First-principles data

TiZnCu2S4 (I-42m) was studied in PBEsol, where its enthalpy of formation equals -0.77 eV atom⁻¹.

Within PBEsol, ordered Cd0.5Zn0.5Se (P63mc) ((0001)-plane biaxial strain: +3%, cell clamped out of plane) (remark: without LO-TO splitting) is found to have a highest-frequency Γ mode without LO–TO splitting of 218 cm^-1.

Within vdW-DF, a nanosheet of WNbSe4 is found to have a work function Φ of 5.48 eV.

olivine lithium iron(II) phosphate (+1% (001) biaxial strain) was studied in WC, where its largest on-site spin moment equals 3.580 μB. As measured, unstrained LiFePO4 (olivine, orthorhombic, Pnma) has an ordered moment of 4.09 μB (for Fe, quoted from earlier work).

gold (Fm-3m) (uniaxially strained by -1.6% along [001]) was studied in PET-OMat-S (machine-learned potential), where its cell volume per atom equals 17.9 Å^3/atom. Experiment gives unstrained Au (Fm-3m) a volume of 16.96 Å³/atom (diffraction).

A nanosheet of ordered W0.5Mo0.5Se2 was studied in PBEsol, where its frequency of the lowest Γ-point optical mode (negative values denote imaginary frequencies) equals 103.2 cm^-1.

Within PBE, chalcopyrite copper indium selenide (under 0.5 GPa pressure) is found to have a lattice constant a of 5.850 Å, a lattice parameter c of 11.78 Å, a density ρ of 5.542 g/cm^3, a mean nearest-neighbour (NN) spacing of 2.490 Å, a minimum distance from Se to its nearest neighbors of 2.436 Å and a maximum first-shell Se–neighbour separation r_max of 2.651 Å. Experiment gives CuInSe2 (chalcopyrite, I-42d) at ambient pressure a = 5.78 Å (300 K) and a density of 5.77 g/cm³.

A nanosheet of BiHgSe2S was studied in HSE06@PBE, where its calculated bandgap equals 1.32 eV.

Within PBE, BeMgSe4 (P21/c) is found to have a cell volume per atom of 20.1 Å^3/atom.

magnesium silicon arsenide (Pna21) was studied in PBE, where its m_e* equals 0.39 m_0.

niobium monophosphide (P-6m2) was studied in LDA, where its cell volume per atom equals 15.3 Å^3/atom.

Within MACE-MPA-0 (machine-learned potential), Si2GeO6 (C2) (+1.6% (010) biaxial strain) (remark: without LO-TO splitting) is found to have a highest-frequency Γ mode without LO–TO splitting of 1090 cm^-1.

Within r2SCAN, W3Hf3C5 (Cm) is found to have a minimum distance from W to its nearest neighbors of 2.066 Å and a maximum first-shell W–neighbour separation r_max of 2.237 Å.

Nb2CN (P3m1) (uniaxially strained by -1% along [1-100]) was studied in PBE, where its N(E) within ~0.2 eV of E_F equals 0.685 states/eV per atom, its E_strained − E_unstrained equals 0.116 meV/atom and its uniaxial normal stress (compression negative) equals -0.603 GPa.

Within PBEsol, TaMoCo3Ni3 (Pm) is found to have a cell volume per atom of 11.5 Å^3/atom.

Zn5S3SeTe (R3m) was studied in PBE, where its enthalpy of formation equals -0.66 eV atom⁻¹.

Within PET-MAD-S 1.6 (machine-learned potential), HfZrTiN3 (P3m1) is found to have an incompressibility of 221 GPa.

Within LDA, Mo4TaTi (P2/m) (-1.5% (001) biaxial strain) is found to have a cell volume per atom of 15.2 Å^3/atom.

Within MEAM (force field), hcp yttrium (+1.2% (0001) biaxial strain) is found to have a frequency of the lowest Γ-point optical mode (negative values denote imaginary frequencies) of 99.00 cm^-1.

Within WC, VTaC2 (P4/mmm) is found to have a cell volume per atom of 10.1 Å^3/atom.

Within PBE+D3(BJ), TiMo2S3Se3 (P3m1) is found to have a density ρ of 5.675 g/cm^3, a mean nearest-neighbour (NN) spacing of 2.448 Å, a lattice constant a of 3.264 Å, a lattice parameter c of 18.17 Å and a mean bond length between the Ti site and its 6 nearest neighbours of 2.467 Å.

AlTh2 (I4/mcm) was studied in r2SCAN, where its cell volume per atom equals 28.2 Å^3/atom.

lonsdaleite (carbon) (under 4 GPa pressure) was studied in PBE0@PBE, where its calculated bandgap equals 4.96 eV. In the lab, C (diamond, Fd-3m) at ambient pressure shows a band gap of 5.4 eV (0 K).

Within PBEsol, ordered ZnS0.75Te0.25 (Cm) ((001)-plane biaxial strain: -3%, cell clamped out of plane) is found to have a m_e* of 0.17 m_0.